Calculated properties

According to PBE, tetragonal LiCoAlH₅ (P4/nmm) has a volume of 7.1 A^3/atom.
At the PBE level, orthorhombic Y₄Pt₃As₄ (Imm2) shows a volume of 21.6 A^3/atom.
Experiment gives MnSe (P63mc) a volume of 24.70 Å³/atom (diffraction). According to PBE, MnSe (R3m) has a volume of 20.2 A^3/atom.
According to r2SCAN, LaBC5 (Pm) has a volume of 11.0 A^3/atom.
According to r²SCANh, monoclinic Ba₂Sr₂Nb₂O₉ (C2/c) has a volume of 15.0 A^3/atom.
According to r2SCAN, orthorhombic Ti₂N₂IBr (Pmmn) has a volume of 20.4 A^3/atom.
At the PBE level, Nb4IrB4 (C2/m) (no spin) shows a volume of 11.9 A^3/atom.
At the r2SCAN level, monoclinic Si(SeO₃)₂ (P2₁) shows a volume of 12.8 A^3/atom.
At the BEEF-vdW level, La(SO4)I (P-1) shows a volume of 18.7 A^3/atom.
According to r2SCAN, tetragonal CaFe₂Se₄ (P4/nbm) has a volume of 24.5 A^3/atom.
According to r2SCAN, tetragonal SrCuTeF (P4/nmm) has a volume of 20.7 A^3/atom.
According to HSE06, cubic Rb₂NaCuCl₆ (Fm-3m) has a volume of 26.5 A^3/atom.
At the r²SCAN+U level, triclinic Li₅V₃Te₇O₃₀ (P1) shows a volume of 12.4 A^3/atom.
According to r²SCAN+U, CrB2O4 (I-4) has a volume of 8.7 A^3/atom.
According to PBE, TiVAlB6 (R3m) has a volume of 8.2 A^3/atom.
At the r²SCAN+rVV10 level, monoclinic KInSn₂S₆ (Cm) shows a volume of 27.5 A^3/atom.
At the r²SCAN+U level, monoclinic Mn₇O₁₂ (C2/m) shows a volume of 11.4 A^3/atom.
At the PBE level, tetragonal Ta₄Os₄Ir₅Pt₃ (P-42m) shows a volume of 15.2 A^3/atom.
According to r2SCAN, KYPdSn (F-43m) has a volume of 22.7 A^3/atom.
At the r²SCAN+rVV10 level, orthorhombic BaSrFe₂O₅ (I222) shows a volume of 14.1 A^3/atom.
According to r2SCAN, hexagonal BaGaSn (P6₃/mmc) has a volume of 31.9 A^3/atom.
According to r2SCAN, rhombohedral ThPa₂Hf₂P₅ (R3m) has a volume of 20.8 A^3/atom.
According to r²SCAN+D4, monoclinic NHS₂O₄F₂ (P2₁) has a volume of 12.9 A^3/atom.
At the r2SCAN level, antiperovskite Ni₃InC shows a volume of 11.3 A^3/atom.